First-principles data

BaZnO2 [Cmcm], +3% biaxial strain in the (010) plane / PBEsol / wavenumber of the lowest-lying optical phonon at the Brillouin zone centre (negative if imaginary) 64.35 cm-1 / average lattice thermal conductivity at 300 K 2.983 W/(m K) / lattice thermal conductivity (κxx + κyy + κzz)/3 at 300 K with one isotope per element 2.994 W/(m K)
cadmium magnesium telluride (CdMg3Te4) [Pmm2, #25] / HSE06 / average volume per atom 34.1 A^3/atom
intermetallic Y2CuIn [Fm-3m, #225] / r2SCAN / compression modulus 67 GPa
intermetallic V2Rh [Fd-3m, #227] / rSCAN / average volume per atom 13.2 A^3/atom
TiHfN2O [I4mm, #107], +0.8% equibiaxial strain in (110) / r2SCAN (remark: without LO-TO splitting) / maximum zone-center phonon frequency (no LO-TO splitting) 788 cm-1
Ga3BP4 [P-4m2, #115] / revTPSS / average volume per atom 17.9 A^3/atom
intermetallic RuAl [P4mm, #99] / r2SCAN / average volume per atom 13.5 A^3/atom; vs measured: RuAl (Pm-3m): volume = 13.39 Å³/atom (diffraction)
NbCoP [P-62m] / r2SCAN / mean density of states in a window of roughly ±0.2 eV centred on EF 0.699 states/eV per atom
molybdenum vanadium nitride (MoV2N) [P4/nmm, #129] / PBEsol / compression modulus 271 GPa
Li6SbAs [P-6m2], 1 + 1 superlattice / WC / CBM effective mass 0.28 m₀
Bi2Se2IBr [Pm] / HSE06+D3(BJ) / calculated electronic band gap 1.80 eV
MgSn [Pm-3m] / r2SCAN+SOC / ΔHf -0.03 eV/atom
intermetallic MoAg3 [Pmmm, #47] / LDA (VWN) / calculated electronic band gap 0.00 eV
intermetallic TiRuAl2 [P4/mmm, #123] / PET-OMAD-S (machine-learned potential) / ΔHf -0.49 eV/atom
indium gallium aluminum phosphide (In2GaAl2P5) [I-4m2, #119] / optB86b-vdW (remark: doubtful: it includes the strain energy of another functional's geometry) / ΔHf -0.41 eV/atom
Mg2GeSiAs4 [I-4, #82] / AK13 (remark: doubtful) / CBM effective mass 0.44 m₀
HfCr2SiC4 [P3m1] / PBEsol / compression modulus 200 GPa
AlYLi2Se2S2 [C2, #5] / PBEsol / ΔHf -1.36 eV/atom
strontium calcium telluride (SrCa5Te6) [C2/m, #12] / HSE12+SOC / calculated electronic band gap 2.31 eV
vanadium telluride (VTe2) [P-3m1, #164], strained +3.6% in shear between [1-100] and [0001] / mBEEF (remark: doubtful: the cells may be in different spin or electronic states, so their differences needn't come from the stated change) / magnetic moment 0.46 μ_B/atom
delafossite AlAgO2 [R-3m, #166], strained +4.5% in shear between [0001] and [11-20] / r2SCAN / calculated electronic band gap 1.85 eV; vs measured: unstrained AlAgO2 (R-3m): optical gap = 3.6 eV (powder, diffuse reflectance)
Rb2CuAuC4 [Pmmm], at 1 GPa / HSE06 / average volume per atom 25.3 A^3/atom
CaCdZn3Se5 [Imm2] / r2SCAN (remark: without LO-TO splitting) / maximum zone-center phonon frequency (no LO-TO splitting) 281 cm-1
silver aluminum selenide (AgAlSe2) [P3m1, #156], uniaxially strained by -1.5% along [1-100] / PBEsol+D3(BJ) / elastic strain energy 1.303 meV per atom / tension-positive uniaxial stress -1.362 GPa